{"formula": "orthorhombic TaWMo2P4", "sg": "Pmm2, No. 25", "case": "biaxially strained by -0.8% in the ordered crystal's own (001) plane", "xc": "DFT (PBE)", "lattice parameter along the a axis [Å]": 3.201, "b [Å]": 3.234, "lattice parameter c [Å]": 11.42}
{"formula": "orthorhombic Hf3Zr2N5", "sg": "Immm, No. 71", "xc": "DFT (PBEsol)", "elastic Debye temperature θD [K]": 559.8}
{"formula": "H4SnN2F2", "sg": "C2/m", "xc": "rev-vdW-DF2", "lattice parameter along the a axis [Å]": 10.72, "b [Å]": 3.290, "lattice parameter c [Å]": 5.025, "experiment": "a = 10.702, c = 5.05 Å (powder diffraction, on the paper's own axes)"}
{"formula": "trigonal TiPtSe4", "sg": "P-3m1, No. 164", "case": "Rh(Pt), 1-in-6 replacement", "xc": "r2SCAN+D3(BJ)-ATM", "remark": "doubtful: the average over energy may be far from the value at the Fermi level itself, and can even change the other way", "density of states within about 0.4 eV of the Fermi energy [states/eV per atom]": 0.305}
{"formula": "fcc Au", "case": "(111) surface, 7.1 Å thin film", "xc": "revPBE+D3(BJ)", "remark": "doubtful: it includes the strain energy of another functional's geometry", "specific surface energy [J/m²]": 1.80, "experiment": "Au (fcc, Fm-3m): mean surface energy 1.4 J/m² (solid surface tension)"}
{"formula": "tetragonal Bi4ZnCdS8", "sg": "I-4, No. 82", "xc": "PBE+D3", "atomic volume [A^3/atom]": 26.2}
{"formula": "lautite (CuAsS)", "case": "(100) surface, 16.9 Å thin film", "xc": "r2SCAN meta-GGA", "mean nearest-neighbor separation [Å]": 2.255, "film thickness measured between the outermost atomic centers [Å]": 15.26, "smallest interatomic separation [Å]": 2.217}
{"formula": "tetragonal Li3Cl2I", "sg": "I4/mmm, No. 139", "case": "(110) surface, 13.7 Å thin film", "xc": "HSEsol", "calculated E_gap [eV]": 5.65}